Within r2SCAN, CsMoP₂Se₇ (C2) is found to have a mean atomic volume of 31.1 Å^3/atom.
Within r2SCAN, Gd4Sc2O9 (C2/m) is found to have a mean atomic volume of 13.4 Å^3/atom.
Within r2SCAN, Ta₂VCo₃ (P6₃/mmc) is found to have a mean atomic volume of 12.9 Å^3/atom.
Within r2SCAN+rVV10, LiSi₂BO₆ (C2) is found to have a mean atomic volume of 10.3 Å^3/atom. As measured, LiSi2BO6 (P21) has a volume of 11.12 Å³/atom (diffraction).
Ti2Mn3Si (P63/mmc) (no spin) was studied in r2SCAN, where its mean atomic volume equals 12.6 Å^3/atom.
Mo3GeSi5 (I4mm) was studied in r2SCAN, where its mean atomic volume equals 13.6 Å^3/atom.
LiV2F6 (P42/mnm) was studied in r2SCAN+rVV10, where its mean atomic volume equals 11.0 Å^3/atom.
Li₅Cu₉Al₂Si₄ (P4̄m2) was studied in r2SCAN, where its mean atomic volume equals 12.0 Å^3/atom.
Bi₂GeO₄F₂ (I4/mmm) was studied in PBE, where its mean atomic volume equals 12.5 Å^3/atom.
Sr2ZnP2 (Cmc21) was studied in LAK, where its mean atomic volume equals 26.6 Å^3/atom.
Within PBE, SrCuMn₂O₆ (C2/m) is found to have a mean atomic volume of 13.2 Å^3/atom.
Within r2SCAN+D4, trifluorosilane (Cmc2₁) is found to have a mean atomic volume of 13.7 Å^3/atom.
potassium iron(II) fluoride (R3̄m) was studied in r2SCAN, where its mean atomic volume equals 13.8 Å^3/atom. In the lab, KFeF3 (Pm-3m) shows a volume of 13.98 Å³/atom (diffraction).
BaCaMn2As4 (Pmn21) was studied in r2SCAN, where its mean atomic volume equals 23.4 Å^3/atom.
CaPd₂Al₃ (P6/mmm) was studied in PBE, where its mean atomic volume equals 18.2 Å^3/atom. Experimentally, CaPd2Al3 (P6/mmm) has a volume of 17.88 Å³/atom (293 K, diffraction).
sodium ferrite (Pna2₁) was studied in r2SCAN+rVV10, where its mean atomic volume equals 13.3 Å^3/atom. In experiments on it, the volume is 13.60 Å³/atom (diffraction).
Within r2SCAN+rVV10, K2PdSb2 (Cmcm) is found to have a mean atomic volume of 32.0 Å^3/atom.
W₂ReB₃ (Cmcm) was studied in r2SCAN, where its mean atomic volume equals 10.2 Å^3/atom.
cesium chromium trichloride (Cmcm) was studied in r2SCAN+U+rVV10, where its mean atomic volume equals 27.3 Å^3/atom. As measured, CsCrCl3 (P63mc) has a volume of 28.38 Å³/atom (diffraction).
LiZr3I6 (P-1) was studied in r2SCAN+D3, where its mean atomic volume equals 31.7 Å^3/atom.
Within r2SCAN, Ca₂Ag₁₁Al₆ (R3̄m) is found to have a mean atomic volume of 18.4 Å^3/atom.
BiAuOS (Cmme) was studied in r2SCAN+rVV10, where its mean atomic volume equals 18.1 Å^3/atom.
Within r2SCAN+rVV10, Ru₂TiSb (I4/mmm) is found to have a mean atomic volume of 15.3 Å^3/atom.
Within r2SCAN, BaCaGa₄O₈ (Imm2) is found to have a mean atomic volume of 13.9 Å^3/atom. Experiment gives BaCaGa4O8 (Imm2) a volume of 14.01 Å³/atom (293 K, diffraction).
Within PBE, BaCr₂Cl₆ (Cmcm) is found to have a mean atomic volume of 26.2 Å^3/atom.
Mn₂AlOsO₆ (P2₁/c) was studied in r2SCAN+U, where its mean atomic volume equals 10.0 Å^3/atom.
Within HSE06, magnesium ferrite (Cmcm) is found to have a mean atomic volume of 9.7 Å^3/atom. In the lab, MgFe2O4 (P4122) shows a volume of 9.98 Å³/atom (diffraction).
Sr₃AgFe₂O₈ (Pmm2) was studied in r2SCAN, where its mean atomic volume equals 12.6 Å^3/atom.
Rb₃CrI₅Cl (Amm2) was studied in r2SCAN+rVV10, where its mean atomic volume equals 44.2 Å^3/atom.
IrTeI (F-43m) was studied in rev-vdW-DF2, where its mean atomic volume equals 29.8 Å^3/atom.
Ba₂ThSe₆ (I4₁/amd) (spin-unpolarized) was studied in r2SCAN+rVV10, where its mean atomic volume equals 29.7 Å^3/atom.
Within r2SCAN+rVV10, ordered Rb₀.₈Li₀.₂Cl (I4/m) is found to have a mean atomic volume of 28.9 Å^3/atom.